DFT results

| Crystal | Space group | Case | experiment | Theory | Remark | Result |
|---|---|---|---|---|---|---|
| rhombohedral antimony tritelluride | R-3m | under biaxial strain of +3% in the (0001) plane, other dimensions fixed | - | PBE+D3(BJ) | - | total energy per atom referenced to zero strain 16.58 meV per atom; mean in-plane stress (negative in compression) 2.654 GPa |
| trigonal Ga5AlAs6 | P3m1 | uniaxially strained by +0.8% along [1-100] | - | GFN1-xTB (tight binding) | - | atomic volume 23.8 Å3/atom |
| orthorhombic WTiO4 | Cmmm | - | - | revPBE | - | average DOS within approximately ±0.2 eV of the Fermi level 0.647 states/eV per atom |
| monoclinic ordered Hf0.5Zr0.5N | C2/m | - | - | DFT (PBE) | - | average DOS within approximately ±0.4 eV of the Fermi level 0.319 states/eV per atom |
| monoclinic Co3Ni3Sn4TeS3 | Cm | - | - | r2SCAN meta-GGA | - | average DOS within approximately ±0.4 eV of the Fermi level 0.605 states/eV per atom |
| Bi3Sb3Se4S2 | P3m1 | at 1.5 GPa | - | PBEsol+D3(BJ) | - | average DOS within approximately ±0.4 eV of the Fermi level 0.154 states/eV per atom |
| tetragonal hafnium diselenide | P42/nmc | external pressure of 2 GPa | HfSe2 (1T, P-3m1) at ambient pressure: smallest direct gap 2.02 eV (reflectivity) | DFT (PBE) | doubtful: the gap is so narrow that the bands may be crossed or inverted | calculated lowest direct bandgap 0.199 eV |
| trigonal YInN2 | P-3m1 | external pressure of 4 GPa | - | HSE06@PBE | - | calculated lowest direct bandgap 2.111 eV |